Computed values

Task: estimate the vdW-DF-cx result for a CuNi(001) slab in C2/m (slab thickness = 17.0 Å).
Answer: magnetic moment per atom 0.1 Bohr magnetons per atom

Task: estimate the HISS result for a CrBa2O3F(100) slab in P4/nmm (slab thickness = 3.9 Å).
Answer: magnetic moment per atom 0.4 Bohr magnetons per atom

Task: estimate the r2SCAN+rVV10 result for a Co2IrW(001) slab in Cmcm (slab thickness = 8.3 Å).
Answer: magnetic moment per atom 0.5 Bohr magnetons per atom

Task: estimate the HSE06 result for CoUBa2O6 in Fm-3m.
Answer: magnetic moment per atom 0.3 Bohr magnetons per atom

Q: What does HSE06 give for an Au6Pd2Cr(010) slab in C2/m (slab thickness = 6.0 Å) (remark: not the ground state)?
A: The magnetic moment per atom is 0.5 Bohr magnetons per atom.

Task: estimate the r2SCAN result for a (100) film of WCo3 (about 8 Å thick ({0001} on the underlying hexagonal axes), with Ir for the outermost Co).
Answer: magnetic moment per atom 0.4 Bohr magnetons per atom

Task: estimate the HISS result for the (110) surface of LaCu2F6 in C2/m (3.7 Å film).
Answer: magnetic moment per atom 0.1 Bohr magnetons per atom

Q: What does PBEsol give for neptunium dihydride (NpH2) in Fm-3m (remark: not the ground state)?
A: The magnetic moment per atom is 1.3 Bohr magnetons per atom.

Q: What does PBEsol give for a FeZr2Si2(010) slab in C2/m (slab thickness = 5.8 Å)?
A: The magnetic moment per atom is 0.2 Bohr magnetons per atom.

Task: estimate the HSE06 result for EuSnF7 in P21.
Answer: magnetic moment per atom 0.7 Bohr magnetons per atom

Q: What does HSE06 give for NiBi2Ba2Te2O12 in R-3?
A: The magnetic moment per atom is 0.1 Bohr magnetons per atom.

Q: What does r2SCAN give for a CoIr2(100) slab in C2/m (slab thickness = 14.0 Å)?
A: The magnetic moment per atom is 0.9 Bohr magnetons per atom.

Task: estimate the PBEsol result for a film, in (100) orientation, of Hf2Te (approx. thickness 8 Å, Ti instead of the outermost Hf).
Answer: magnetic moment per atom 0.1 Bohr magnetons per atom

Task: estimate the HSE12s result for Ni2SnS3 in P-3m1 (remark: doubtful: it relaxed to a cell whose proportions differ from the given one's by over 8%).
Answer: magnetic moment per atom 0.2 Bohr magnetons per atom

Task: estimate the PBEsol+SOC result for the (001) surface of LiUN2 in I41/amd (11.0 Å film) (remark: doubtful).
Answer: magnetic moment per atom 0.1 Bohr magnetons per atom

Task: estimate the OFR2 result for TmPd2Sn in Fm-3m.
Answer: magnetic moment per atom 0.4 Bohr magnetons per atom

Q: What does r2SCAN give for Al4InIrNd in P4/mmm?
A: The magnetic moment per atom is 0.5 Bohr magnetons per atom.

Task: estimate the r2SCAN result for TiYO3 in R3c.
Answer: magnetic moment per atom 0.2 Bohr magnetons per atom
In the lab, TiYO3 (orthorhombic GdFeO3-type perovskite, Pnma) shows a saturation moment per atom of 0.168 μB (single crystal, 5 K, SQUID magnetometry).

Task: estimate the HISS result for the (11-20) surface of CsFeGaF6 in P312 (10.8 Å film).
Answer: magnetic moment per atom 0.4 Bohr magnetons per atom

Q: What does LDA give for a VMgO3(110) slab in Cmcm (slab thickness = 4.7 Å)?
A: The magnetic moment per atom is 0.2 Bohr magnetons per atom.

Task: estimate the vdW-DF result for a Cr2La3N6(101) slab in I4/mmm (slab thickness = 11.2 Å) (remark: doubtful).
Answer: magnetic moment per atom 0.2 Bohr magnetons per atom

Task: estimate the PBEsol result for the (10-11) surface of Eu2O2S in P-3m1 (5.9 Å film).
Answer: magnetic moment per atom 2.4 Bohr magnetons per atom

Q: What does r2SCAN+rVV10 give for CrLiRb2I6 in P-3m1?
A: The magnetic moment per atom is 0.3 Bohr magnetons per atom.

Q: What does WC give for a film, in (100) orientation, of Au3Mn (approx. thickness 8 Å, Cu instead of the outermost Au)?
A: The magnetic moment per atom is 1.1 Bohr magnetons per atom.

Q: What does PBEsol give for a Cr2Sc2CSi2(100) slab in C2/m (slab thickness = 8.5 Å)?
A: The magnetic moment per atom is 0.4 Bohr magnetons per atom.

Q: What does r2SCAN give for a ZnCrZr2(110) slab in P4/mmm (slab thickness = 6.9 Å) (remark: doubtful)?
A: The magnetic moment per atom is 0.5 Bohr magnetons per atom.

Q: What does PBEsol give for a Mn5Ge(100) slab in Cmmm (slab thickness = 7.4 Å) (remark: doubtful)?
A: The magnetic moment per atom is 0.9 Bohr magnetons per atom.

Q: What does r2SCAN give for Al3NiCo4 in Cmmm?
A: The magnetic moment per atom is 0.4 Bohr magnetons per atom.

Q: What does PBEsol give for the (11-20) surface of NaTbSe2 in R-3m (8.2 Å film)?
A: The magnetic moment per atom is 1.5 Bohr magnetons per atom.

Q: What does HSE06 give for the (010) surface of RuCo4Ni in Amm2 (3.8 Å film)?
A: The magnetic moment per atom is 1.9 Bohr magnetons per atom.

Task: estimate the r2SCAN-L result for Cu6Ni6RhCo in Pm.
Answer: magnetic moment per atom 0.4 Bohr magnetons per atom

Task: estimate the HSE06 result for a ZnPt5Mn2(100) slab in Pbam (slab thickness = 10.9 Å).
Answer: magnetic moment per atom 1.2 Bohr magnetons per atom